crystal	symmetry	system	method	remark	result	experimental value
CsCl-type HfRh	-	-	PBE+D3	-	lattice constant a 3.242 Å	a = 3.227 Å (experimental value quoted from Pearson's Handbook)
γ-cuprous bromide	F-43m	-	HSE06+D3	-	static dielectric constant ε0 5.9	static permittivity = 7.9 (295 K)
cubic disodium tungstate	-	-	BEEF-vdW	-	heat of formation -2.23 eV atom⁻¹	formation enthalpy = -2.287 eV/atom (reaction calorimetry)
η-AuSn4	Ccce	-	AM05	-	cell volume per atom 24.9 Å3/atom	AuSn4 (Aea2): volume = 24.84 Å³/atom (diffraction)
Fe3Al	Fm-3m	-	PBE+D3	-	cell volume per atom 11.5 Å3/atom	-
rock-salt barium telluride	Fm-3m	-	HSEsol	-	calculated smallest direct band-gap energy Eg,dir 2.58 eV	-
hexagonal Ti2Ga	P6_3/mmc	-	SCAN	in its own antiferromagnetic order	magnetization M 0.00 Bohr magnetons per atom	-
rhombohedral VCl3 (vanadium(III) chloride)	R-3	-	r2SCAN+rVV10	-	heat of formation -1.70 eV atom⁻¹	formation enthalpy = -580.7 kJ/mol (298 K)
delafossite PdCrO2	-	-	PBE0	-	heat of formation -1.66 eV atom⁻¹	-
brannerite-type magnesium metavanadate	-	-	LAK	-	heat of formation -2.71 eV atom⁻¹	formation enthalpy = -2200 kJ/mol (298 K, Kubaschewski's thermochemical tables)
herzenbergite (tin(II) sulfide)	-	-	OFR2	-	heat of formation -0.48 eV atom⁻¹	formation enthalpy = -100 kJ/mol, or -0.5182 eV/atom (298 K)
tetragonal HfGeO4 (hafnium germanate)	I4_1/a	-	MS2	-	shear modulus (isotropic average) 102 GPa; orientation-averaged Young's modulus 268 GPa; orientation-averaged Poisson's ratio 0.318; c11 451 GPa; c12 188 GPa; c13 151 GPa	-
hexagonal lanthanum(III) oxide	P-3m1	-	revPBE+D3	-	c33 128 GPa; c44 62.4 GPa; c66 40.0 GPa	-
orpiment (As2S3)	P21/c	-	DFT (LDA)	-	heat of formation -0.14 eV atom⁻¹	formation enthalpy = -0.199 eV/atom (orpiment, 298.15 K)
eulytine (bismuth orthosilicate)	-	-	vdW-DF3-opt2	-	lattice constant a 10.310 Å	a = 10.287 Å (diffraction)
L12 ScPt3	Pm-3m	-	vdW-DF-cx	-	heat of formation -1.08 eV atom⁻¹	formation enthalpy = -380 kJ/mol
monoclinic SrSeO4 (strontium selenate)	P2_1/c	-	vdW-DF3-opt2	-	calculated smallest direct band-gap energy Eg,dir 3.60 eV	-
montebrasite (LiAl(PO4)(OH))	-	-	DFT-PBE	-	static dielectric constant ε0 7.6	-
Pr2Te4O11	C2/c	-	DFT (LDA)	-	heat of formation -2.07 eV atom⁻¹	-
Re4Si7	Cm	-	DFT (r2SCAN)	-	heat of formation -0.41 eV atom⁻¹	-
gillespite (BaFeSi4O10)	-	-	PBE0	-	cell volume per atom 14.5 Å3/atom	volume = 14.19 Å³/atom (diffraction)
orthorhombic As2O5 (diarsenic pentoxide)	P2_12_12_1	-	B3LYP	-	calculated VBM–CBM gap 3.57 eV	-
defect chalcopyrite mercury indium selenide	-	-	revPBE	-	cell volume per atom 32.0 Å3/atom	volume = 28.00 Å³/atom (diffraction)
monoclinic K3GdF6	P2_1/c	-	r2SCAN0	-	heat of formation -3.59 eV atom⁻¹	-
tetragonal CsInCl3	I4/m	at the r2SCAN+rVV10 geometry	DD-RSH-CAM with spin-orbit coupling	-	calculated VBM–CBM gap 3.61 eV	optical gap = 2.9 eV (charge-ordered distorted double perovskite, 300 K, optical absorbance in diamond anvil cell)
perovskite strontium germanate	-	-	PBE0	of the electrons alone, at long wavelengths	index of refraction 1.99; birefringence 0.000	-
trigonal Bi4GeTe7	P-3m1	-	vdW-DF-cx	-	calculated VBM–CBM gap 0.37 eV	band gap = 0.22 eV (0 K)
L21 Pd2ZrAl	-	-	PET-MAD (a learned potential that was trained on r2SCAN), at its own relaxed structure and not DFT's	-	heat of formation -0.84 eV atom⁻¹	-
orthorhombic iodine	Cmce	-	r2SCAN+D3	-	lattice constant a 7.453 Å; unit-cell edge length b 4.572 Å; cell parameter along the c axis 9.778 Å	a = 4.78, c = 9.77 Å (on the paper's own axes)
Heusler Rh2MnSn	Fm-3m	-	HSE06+D3	-	cell volume per atom 14.7 Å3/atom	volume = 15.27 Å³/atom (diffraction)
Na	Im-3m	on the r2SCAN structure	RPA	-	bulk modulus B0 8 GPa	bulk modulus = 6.8 GPa (isothermal)
TiAu2	I4/mmm	-	r2SCAN+D3	-	cell volume per atom 16.6 Å3/atom	volume = 16.74 Å³/atom (diffraction)